Computed values

compound	space group	system	theory	remark	result	measured
(001) Ru2CoAl2 surface	I4/mmm	7.0 Å film	HISS	-	work function 3.4 eV	-
Cr2GaC MAX phase	P63/mmc	Re substituting for Cr, 1 in 16	r²SCAN	doubtful	density of states within about 0.4 eV of the Fermi level 0.625 states/eV per atom; spin polarisation near the Fermi level 31.41 %; net spin moment of the cell 18.64 μB; largest spin moment on one atom 2.121 μB	-
(100) Sr2CuO2ClI surface	I4mm	4.0 Å film	r²SCAN	-	work function 5.2 eV	-
Na2RaSnSe4	I-42m	-	DD-r2SCANH	-	computed band gap 3.3 eV	-
LaAuS2	Pbcm	Y on the La site, 1 in 8	r²SCAN	-	lattice constant a 6.319 Å; lattice constant b 7.341 Å; lattice constant c 7.853 Å; mean distance from the doped site to its 11 nearest neighbours 3.145 Å; change in volume per atom -1.225 %	-
Mg6Ag2Ga	P-3m1	-	r²SCAN	doubtful	density of states within about 0.4 eV of the Fermi level 0.264 states/eV per atom	-
ZrNiSi	Imm2	(100) surface, 3.9 Å film	r²SCAN	-	density of states within about 0.2 eV of the Fermi level 1.018 states/eV per atom	-
Ti3Sn	Pm-3m	Hf on the Sn site, 1 in 8	optB88-vdW	-	density of states within about 0.4 eV of the Fermi level 1.450 states/eV per atom	-
Nb3Co8Al	Pmmm	-	PBEsol	-	spin polarisation near the Fermi level -3.04 %; largest spin moment on one atom 0.138 μB	-
MoCoGa	F-43m	V substituting for Mo, 1 in 8	optB88-vdW	doubtful: it includes the strain energy of another functional's geometry	substitution energy -0.3 eV	-
NaNbO3	R3c	-	PBEsol	-	volume 12 Å³ per atom	volume 11.93 Å³/atom (84 K, diffraction)
Au5Zn4Ge	P4/mmm	-	r²SCAN	-	formation energy -0.1 eV per atom	-